[HSE06] Zr2HfGeO8 (P2/m), at the lattice parameters of HfTi2GeO8: calculated VBM–CBM gap = 4.68 eV
[PBEsol] SrCu2GaSn (Imm2), on the lattice of SrAg2GaSn: lowest optical phonon frequency at Γ (imaginary shown as negative) = 50.84 cm^-1
[MN15-L] BaIrRhO6 (P312), -1% uniaxial strain along [0001]: average DOS within approximately ±0.2 eV of the Fermi level = 0.338 states/eV per atom
[HSE06] ordered Sn0.25Si0.375Ge0.375 (Cm): atomic volume = 24.3 Å^3/atom
[r²SCAN] Hf3Sb (Pm-3n): lowest optical phonon frequency at Γ (imaginary shown as negative) = 77.76 cm^-1
[vdW-DF-cx] hafnium(IV) nitride (R-3m) (remark: doubtful: it includes the strain energy of another functional's geometry): E_f = -1.81 eV/atom
[HSE12s] Sn2Au2Ba (I4/mmm), at the lattice parameters of BaAu2Ga2: calculated VBM–CBM gap = 0.00 eV
[r2SCAN+D3(BJ)] B3 magnesium selenide: calculated VBM–CBM gap = 3.41 eV [lab value: band gap 4.05 eV (zinc blende, 300 K)]
[HSE06] AlMn2LaMg (I-4m2) (remark: doubtful: it relaxed to a cell whose proportions differ from the given one's by over 8%): net magnetization = 1.77 Bohr magnetons per atom
[r²SCAN] FeCr3Mo2 (R-3m), +3% uniaxial deformation along [11-20]: average DOS within approximately ±0.2 eV of the Fermi level = 1.388 states/eV per atom, energy relative to the unstrained structure = 9.142 meV per atom, tension-positive uniaxial stress = 7.691 GPa
[PBEsol] AlYTe2 (Pm): GH = 40.22 GPa, Young's modulus E in the Hill approximation = 98.80 GPa, Poisson's ratio (Voigt–Reuss–Hill average) = 0.228, polycrystalline longitudinal sound velocity = 4.348 km s⁻¹, aggregate shear-wave velocity VS = 2.580 km s⁻¹, Debye temperature from elastic wave velocities = 289.0 K
[PET-OMAD-S (machine-learned potential)] CuRhMo2 (P4/mmm) (remark: without LO-TO splitting): top zone-centre optical mode = 224 cm^-1
[PBEsol] SnAgY (F-43m): lowest optical phonon frequency at Γ (imaginary shown as negative) = 142.3 cm^-1
[r2SCAN+SOC] PdZr (P4/nmm): atomic volume = 18.7 Å^3/atom
[r²SCAN] Cs5F4Cl (C2/m) (remark: without LO-TO splitting): top zone-centre optical mode = 200 cm^-1
[B1WC] Ga4AlP4Sb (Imm2), -1% biaxial strain in the (001) plane: calculated VBM–CBM gap = 1.38 eV
[MS2] VMo3 (P4/mmm): atomic volume = 14.9 Å^3/atom
[r2SCAN+SOC] aluminum selenide (I41md): atomic volume = 27.9 Å^3/atom [lab value: Al2Se3 (Cc): volume 24.63 Å³/atom (diffraction)]
[BEEF-vdW] Zr2HfN3 (P-6m2): atomic volume = 12.0 Å^3/atom
[r2SCAN+D3(BJ)] Mo2W2Se7S (Cm), -1.5% uniaxial strain along [001]: lowest optical phonon frequency at Γ (imaginary shown as negative) = 24.57 cm^-1
[SevenNet-l3i5 (machine-learned potential)] Sn2ZnCa3 (P4/mmm): GH = 9.08 GPa, Young's modulus E in the Hill approximation = 25.19 GPa, C11 = 43.91 GPa, C12 = 32.28 GPa, C13 = 35.28 GPa, C33 = 42.32 GPa
[HSE06] InSbSe2 (R-3m): calculated VBM–CBM gap = 0.00 eV
[r2SCAN+D3(BJ)] AuLaS2 (Pnnm): average electron effective mass = 0.39 m0
[rev-vdW-DF2] TaHf2N3 (Immm): average DOS within approximately ±0.2 eV of the Fermi level = 0.304 states/eV per atom